Calculated properties

formula	symmetry	case	method	computed smallest direct gap [eV]	measured
beta-trisilicon tetranitride	P63/m, no. 176	-	HSE06 hybrid DFT	5.891	Si3N4 (cubic spinel, Fd-3m): band gap = 4.8 eV (powder, soft X-ray absorption and emission spectroscopy)
anticotunnite disodium sulfide	-	-	DFT (PBE)	2.164	-
(001)-oriented Al2Ge2O7 surface	C2/c, no. 15	13.7 Å slab	PBE0@PBE	6.085	-
gamma-phosphorus(V) nitride	-	-	PBE+D4	3.109	-
(11-20)-oriented ordered Si0.5Ge0.25Sn0.25 surface	P3m1, no. 156	4.1-Å-thick slab passivated with hydrogen	HSE06 hybrid DFT	3.893	-
HfSSe	P3m1	sheet, 2 layers	PBE0@PBE	3.229	-
(010)-oriented cadmium metavanadate surface	C2/m, no. 12	7.2 Å slab	HSE06 hybrid DFT	4.360	-
(10-10)-oriented wurtzite aluminium arsenide surface	P63mc, no. 186	10.3 Å slab	RPBE	1.741	bulk AlAs (F-43m): smallest direct gap = 3.13 eV (Γ point)
(110)-oriented rock-salt barium sulphide surface	-	20.2 Å slab	HSE06 hybrid DFT	2.596	bulk BaS (NaCl type, Fm-3m): smallest direct gap = 3.94 eV (single crystal, 2 K, direct gap at X point)
InGa4As5	Imm2	-	HSE06 hybrid DFT	0.704	Ga0.8In0.2As (alloy, F-43m): band gap = 1.13 eV (film, 300 K, direct; epitaxial single crystal on (100) GaAs, n = 1e17-1e18 cm-3, electroreflectance)
(100)-oriented As3BIn2 surface	Imm2, no. 44	7.8 Å slab	r2SCAN meta-GGA	0.801	-
ordered In0.5Ga0.5S0.5Se0.5	P63mc, no. 186	-	HSE06@PBE	1.286	-